Calculated properties

According to SG4, Na4Br3I (space group Pm-3m) has a mean electronic relative permittivity of 3.042, a long-wavelength refractive index (mean over directions) of 1.744 and a birefringence (extraordinary less ordinary index) of 0.000. According to r2SCAN meta-GGA, Sc2SnS (space group R-3m) has a volume of 21 Å³ per atom. According to rVV10, P2Sb2S3 (space group R-3m) has a density of states within about 0.2 eV of the Fermi level of 0.258 states/eV per atom. According to GGA-PBEsol, HgMg2Ge (space group Fm-3m) (remark: without LO-TO splitting) has a highest zone-center phonon frequency of 199 cm⁻¹. At the PET-OMAD-S (machine-learned potential) level, SnAlHf4C2 (space group P-6m2) shows an elastic constant C44 of 89.03 GPa, a Poisson's ratio (Hill average) of 0.230, a longitudinal speed of sound in a polycrystal of 4.721 km/s, a transverse speed of sound in a polycrystal of 2.796 km/s and an elastic Debye temperature of 361.2 K. At the r2SCAN meta-GGA level, 15R-SiC (space group R3m) (+1.6% uniaxial strain along [11-20]) shows a volume of 10 Å³ per atom. In the lab, unstrained SiC (P3m1) shows a volume of 10.33 Å³/atom (diffraction). According to r²SCAN+rVV10, Ga2Cu2S5 (space group P-3m1) (lattice parameters set to Mn2Ga2S5 values) has a calculated band gap of 0.0 eV. At the BLYP level, SnCuO2 (space group P6_3/mmc) shows a density of states within about 0.2 eV of the Fermi level of 0.448 states/eV per atom, a spin polarisation near the Fermi level of -59.25 % and a largest spin moment on one atom of 0.642 μB. According to rVV10, La4AsPBr4 (space group C2/m) has a lowest optical phonon at the zone centre (negative if imaginary) of 63.76 cm⁻¹. At the MACE-MPA-0 (machine-learned potential) level, ZnPdCuSn (space group I-4m2) shows a formation energy of -0.2 eV per atom. At the SOGGA level, Ag4Au3 (space group Immm) (+3.6% uniaxial strain parallel to [010]) shows a density of states within about 0.2 eV of the Fermi level of 0.245 states/eV per atom, an energy relative to the unstrained cell of 4.669 meV/atom and a uniaxial stress, positive in tension of 2.644 GPa. At the SOGGA level, ordered Hg0.5Zn0.5SnTe2 (space group C2/m) shows a volume of 27 Å³ per atom. At the PET-MAD-S 1.6 (machine-learned potential) level, Bi2Ag5Cs (space group P3m1) shows a volume of 29 Å³ per atom. According to GGA-PBEsol, Zn2CdRb2O4 (space group C2/m) (remark: doubtful) has a mean electronic relative permittivity of 4.115 and a long-wavelength refractive index (mean over directions) of 2.029. According to GGA-PBEsol, BiPdCe (space group P6_3/mmc) has a lowest optical phonon at the zone centre (negative if imaginary) of -76.30 cm⁻¹. According to r2SCAN meta-GGA, Sc2Te3 (space group Immm) has a calculated band gap of 0.4 eV.